Computed values

GGA-PBE predicts that LiSbS2 (P4/mmm) has a ΔEf of -0.63 eV atom⁻¹.
SevenNet-l3i5 (machine-learned potential) predicts that Fe (elemental iron) (#229) (started as Fmmm) has a bulk modulus B0 of 103 GPa. When it is measured, the bulk modulus is 167.6 GPa (body-centered cubic, 300 K, white-beam X-ray radiography in Paris-Edinburgh press).
DFT-LDA gives RhW (#187) a ΔEf of -0.09 eV atom⁻¹.
DFT-LDA predicts that Mo4TaTi (#10) (-0.75% biaxial strain in the (001) plane) has an electronic density of states near the Fermi level (within about 0.2 eV) of 0.724 states/eV per atom, a strain energy per atom of 1.886 meV per atom and a mean biaxial stress (tension positive) of -2.701 GPa.
GGA-PBEsol gives β-cobalt monoaluminide an electronic density of states near the Fermi level (within about 0.2 eV) of 0.400 states/eV per atom, a mean Fermi speed of 2.930 10⁵ m/s, an unscreened plasma energy averaged over polarisation directions of 4.022 eV and a direction-averaged ρλ of 17.10 10⁻¹⁶ Ω m².
MACE-MPA-0 (machine-learned potential) gives ZrCdN2 (#166) an elastic constant C11 of 312.3 GPa, an elastic constant C12 of 137.1 GPa, an elastic constant C13 of 103.1 GPa, an elastic constant C33 of 214.4 GPa and an elastic constant C44 of 2.34 GPa.
vdW-DF-cx predicts that Al2YLaS6 (#155) has a theoretical band gap of 1.30 eV.
TPSS gives Sr3Ni2O5 (Immm) a net spin moment of 0.08 Bohr magnetons per atom.
GGA-PBE gives CrCsP2Se7 (#5) (at 1 GPa) an a of 9.159 angstrom, a unit-cell parameter b of 10.11 angstrom, a c lattice constant of 7.012 angstrom, a ρ_calc of 4.132 g/cm^3, an average nearest-neighbor distance of 2.373 angstrom and a shortest P–neighbor distance in the first coordination shell of 2.200 angstrom.
PBE+D3(BJ) predicts that Ga2S2Te (#109) (+1.6% biaxial strain in the (001) plane) has a theoretical min. direct gap of 2.253 eV.
PET-MAD-S 1.6 (machine-learned potential) gives FeAsS (P21/c) a cell volume per atom of 14.2 Å³ per atom. When it is measured, the volume is 14.62 Å³/atom (diffraction).
GGA-PBEsol gives AlGaN2 (#123) (-1.6% biaxial strain in the (001) plane) a cell volume per atom of 8.7 Å³ per atom.